We ran HSE06 on TaBiO4 in P21 and found that its calculated minimum direct band gap is 4.05 eV. Measurements on TaBiO4 (P-1) find a band gap of 3.06 eV (powder, UV-vis diffuse reflectance).

When AlNaS2 in I-42d is calculated with DD-r2SCANH, the excess of the smallest direct bandgap over the fundamental bandgap at the DD-r2SCANH level is 0.00 eV.

We ran r2SCAN+U+rVV10 on ThMnI6 in R-3 and found that its volume per atom is 39.9 Å3/atom.

When NaCs6SbTe in Imm2 is calculated with r2SCAN, the ρ is 2.88 g cm⁻³, the energy relative to competing phases is 66 meV per atom and the atomisation energy per atom is 1.70 eV per atom.

We ran PBE on γ-Ti3Na2Cl8 and found that its heat of formation is -1.60 eV per atom.

When MnCoLaSrO6 in Cm is calculated with r2SCAN+U, the maximum local moment m_max is 2.91 Bohr magnetons, the μ_0M_s is 0.00 T and the energy by which FM order is favored over the best competing order is -1 meV per magnetic atom.

When Al4Zn4Fe4Zr in I4/mmm is calculated with r2SCAN, the volume per atom is 14.1 Å3/atom.

We ran r2SCAN+rVV10 on GaCuCaP2 in P3m1 and found that its heat of formation is -0.71 eV per atom.

We ran HSE06 on Y2CuInSe4 in Cmcm and found that its calculated E_gap is 1.06 eV.

When half-Heusler ScAuSn in F-43m is calculated with r2SCAN, the volume per atom is 22.5 Å3/atom. As measured, it has a volume of 22.04 Å³/atom (diffraction).

When Pr2CoAlO6 in R-3 is calculated with r2SCAN, Reuss's bound at 300 K, the r2SCAN-calculated K_Reuss at 300 K is 198.7 GPa.

When Li2MnGe in P4/nmm is calculated with PBE, the calculated E_gap is 0.00 eV.

When ZnNiS2 in Pc is calculated with r2SCAN, the calculated E_gap is 0.00 eV.

When PdZnF4 in I41md is calculated with r2SCAN, the heat of formation is -1.98 eV per atom.

When monoclinic MnLiO2 in C2/m is calculated with r2SCAN+U+rVV10, the heat of formation is -2.16 eV per atom. Experimentally, MnLiO2 (Pmmn) has a formation enthalpy of -839.4 kJ/mol, or -2.175 eV/atom (powder, 300 K).

We ran PBE on LaNaCs2H6 in Fm-3m and found that its magnetic moment per atom is 0.00 μB/atom.

When NaBiO2 in Cc is calculated with HSE06+D3, the magnetic moment per atom is 0.00 μB/atom.

We ran HSE06 on LuLiO2 in I41/amd and found that its calculated E_gap is 6.04 eV.

We ran HSE06 on KAsO3 in I4132 and found that its calculated E_gap is 4.87 eV.

When Y3SbSe6 in P21/m is calculated with r2SCAN+rVV10, the heat of formation is -1.64 eV per atom.

We ran r2SCAN+rVV10 on CaNi(OH)6 in R3 and found that its volume per atom is 8.2 Å3/atom.

When U2O3Cl4 in C2/m is calculated with r2SCAN+rVV10, the calculated minimum direct band gap is 1.20 eV.

When Re2Cs2Se5 in R-3c is calculated with r2SCAN+rVV10, the calculated E_gap is 1.13 eV.

When Hg5TlCl11 in C2/m is calculated with PBE, the ρ is 4.78 g cm⁻³, the energy relative to competing phases is 9 meV per atom and the atomisation energy per atom is 1.80 eV per atom.

We ran r2SCAN+rVV10 on Rb7LiC48Cl8 in Pm and found that its volume per atom is 14.8 Å3/atom.

When Hg3S2I2 in Imma is calculated with HSEsol, the heat of formation is -0.33 eV per atom.

When Nb3RbS6 in P-62m is calculated with r2SCAN+rVV10, the magnetic moment per atom is 0.07 μB/atom.

We ran r2SCAN+U on Mg2Fe3CrO8 in R-3m and found that its maximum local moment m_max is 4.02 Bohr magnetons, its μ_0M_s is 0.93 T and its energy by which FM order is favored over the best competing order is -27 meV per magnetic atom.

When KSbBF7 in P3 is calculated with PBE, the magnetic moment per atom is 0.00 μB/atom.

We ran r2SCAN on spinel Cr2CuSe4 and found that its calculated E_gap is 0.00 eV. Measurements on it find a band gap of 0 eV (spinel, metallic, no gap).

We ran r2SCAN+rVV10 on Na3TeO3F3 in R3 and found that its ρ is 3.84 g cm⁻³, its energy relative to competing phases is 51 meV per atom and its atomisation energy per atom is 3.85 eV per atom.

When MnCu2Te2 in C2/m is calculated with HSE06, the calculated minimum direct band gap is 1.41 eV.